Within r²SCAN+rVV10, MoReS4 (P-6m2) is found to have a mean atomic volume of 18.1 A^3/atom.

TiPt5P (P4/mmm) (ε_biax = +1% in the (001) plane) was studied in OFR2, where its mean atomic volume equals 15.2 A^3/atom.

AlHfTaO6 (P4_2nm) was studied in DFT-PBEsol, where its mean atomic volume equals 11.0 A^3/atom.

Within PET-OMat-S (machine-learned potential), IrNi3Ag6Al2 (P3m1) is found to have a mean atomic volume of 15.2 A^3/atom.

Within DFT (r2SCAN), Na2CuAsO4 (P1) is found to have a mean atomic volume of 13.5 A^3/atom.

C4HClN2S2 (P2_1/c) (at 1 GPa) was studied in DFT (LDA), where its mean atomic volume equals 13.8 A^3/atom. As measured, C4HClN2S2 (P21/c) at ambient pressure has a volume of 16.40 Å³/atom (100 K, diffraction).

Within MACE-MPA-0 (machine-learned potential), Ti4SnSiC2 (P-6m2) (-0.5% uniaxial strain along [11-20]) is found to have a mean atomic volume of 13.9 A^3/atom.

Cd3Zn5S4Se4 (P3m1) was studied in DFT (r2SCAN), where its mean atomic volume equals 23.2 A^3/atom.

Within DFT (r2SCAN), MgZnO2 (Pmn2_1) is found to have a mean atomic volume of 11.8 A^3/atom.

Within DFT-PBEsol, BaCaTi2O6 (Amm2) (ε_biax = +1.5% in the (010) plane) is found to have a mean atomic volume of 12.3 A^3/atom.

Within DFT-PBEsol, HfNb3Si2C6 (P3m1) is found to have a mean atomic volume of 13.0 A^3/atom.

Within DFT (LDA), PZT 50/50 (Pb2ZrTiO6) (Fm-3m) is found to have a mean atomic volume of 12.7 A^3/atom.